Formula	Space group	System	observed	Functional	Remark	Result
trigonal SrBa2Cl6	P-3m1, No. 164	-	-	DD-r²SCANH with spin-orbit coupling	-	excess of the least direct gap over the band gap by DD-r2SCANH 0.06 eV
monoclinic Si3As2P	P2/m, No. 10	-	-	r2SCAN meta-GGA	-	energy of formation -0.1 eV per atom
orthorhombic FeSi2S5	C222_1, No. 20	-	-	r2SCAN meta-GGA	-	largest atomic moment 3.20 μB; magnetisation 0.00 T; lead of parallel spins over the best other order -144 meV per magnetic atom
EuB2O3F2	P21	-	-	r2SCAN meta-GGA	-	energy of formation -3.1 eV per atom
tetragonal Mn2CaSr3O8	P4mm, No. 99	-	-	r²SCAN+U	-	net moment 0.0 μB per atom
monoclinic Cu3K8O8	C2/m, No. 12	-	-	r2SCAN meta-GGA	-	volume 20 Å³ per atom
orthorhombic CrVP	Pnma, No. 62	-	-	DFT (PBE)	-	net moment 0.0 μB per atom
cubic Ti4Cu3CaO12	Im-3, No. 204	-	bulk modulus = 212 GPa (powder, energy-dispersive X-ray diffraction to 46 GPa at room temperature)	r2SCAN meta-GGA	-	bulk modulus 228 GPa
tetragonal CoTcSrSi2	P4/nmm, No. 129	-	-	r2SCAN meta-GGA	the magnetic order is undecided	net moment 0.1 μB per atom
tetragonal FeCo2LiS4	I-4, No. 82	-	-	r2SCAN meta-GGA	-	net moment 0.1 μB per atom
monoclinic AuCl3	P2_1/c, No. 14	-	density = 4.7 g/cm³	r²SCAN+rVV10	-	density 4.91 g/cm³; energy above competing phases -87 meV/atom; cohesive energy 2.39 eV/atom
tetragonal MnNa2Se4	I-42d, No. 122	-	-	r2SCAN meta-GGA	-	net moment 0.0 μB per atom
cubic RbBF4	F-43m, No. 216	-	-	DFT (PBE)	-	net moment 0.0 μB per atom
GeSi2O6	P43212	-	-	an optimally tuned hybrid (PBE-based)	-	tuned share of exact exchange at short range 35.9 %; spread of the Wannier function that it's tuned on 1.27 Å²
CuSe2	Pa-3	-	band gap = 0 eV (a metal, no gap)	HSE06 hybrid DFT	-	computed band gap 0.0 eV
rhombohedral Pt3CoTlO8	R-3m, No. 166	-	-	r²SCAN+rVV10	-	volume 16 Å³ per atom
tetragonal AlIn2Pt8	P4/mmm, No. 123	-	-	r2SCAN meta-GGA	-	energy of formation -0.5 eV per atom
orthorhombic Cu2SrO3	Cmmm, No. 65	gap: own, wavelength: 589, thickness: 500	-	r²SCAN with independent particles and r²SCAN's gap	-	absorption coefficient at 589 nm 27.52 per μm; limiting solar efficiency of a film 500 nm thick 23.3 %; electronic permittivity by independent particles 8.83
Zr5Rh2In4	Pbam	-	-	r2SCAN meta-GGA	-	net moment 0.0 μB per atom
tetragonal Bi2O2IBr	P4/nmm, No. 129	-	Bi2O2IBr (alloy, P4/nmm): band gap = 1.86 eV (optical absorption edge)	r²SCAN with spin-orbit coupling	-	band gap with spin-orbit coupling in r2SCAN 1.60 eV
tetragonal AuFe2F3	I-4m2, No. 119	-	-	r²SCAN+U	-	energy of formation -1.5 eV per atom
hexagonal InPdZr	P-62c, No. 190	-	-	DFT (PBE)	-	energy of formation -0.6 eV per atom
monoclinic AlBO3	C2/c, No. 15	-	-	r2SCAN meta-GGA	-	density 3.81 g/cm³; cohesive energy 6.57 eV/atom
rhombohedral Fe3K4F12	R-3m, No. 166	-	-	DFT (PBE)	-	density 3.25 g/cm³; energy above competing phases 6 meV/atom; cohesive energy 4.17 eV/atom
orthorhombic Co4Ba2Ge3As	Amm2, No. 38	-	-	r2SCAN meta-GGA	-	density 6.58 g/cm³; energy above competing phases 71 meV/atom; cohesive energy 4.16 eV/atom; states at Fermi level 0.27 per eV per atom
orthorhombic CrScB4	Pbam, No. 55	-	-	r2SCAN meta-GGA	-	energy of formation -0.7 eV per atom
tetragonal MnSiN2	P-4m2, No. 115	-	-	r²SCAN+rVV10	-	energy of formation -1.0 eV per atom
hexagonal FeScGe	P-62m, No. 189	-	-	DFT (PBE)	-	shear modulus 61 GPa; Young's modulus 151 GPa
monoclinic NaSH	P2_1/m, No. 11	gap: G0W0, wavelength: 589, thickness: 500	-	r2SCAN meta-GGA	-	computed Kane energy of the transition across the least direct gap 3.05 eV
orthorhombic In4Pt2U2La3	Pbam, No. 55	-	-	r2SCAN meta-GGA	-	energy of formation -0.7 eV per atom
monoclinic CsSb2F7	C2/m, No. 12	-	-	r2SCAN meta-GGA	-	energy of formation -2.6 eV per atom
K3VO3S	P21/m	-	-	HSE06 hybrid DFT	-	computed least direct gap 4.39 eV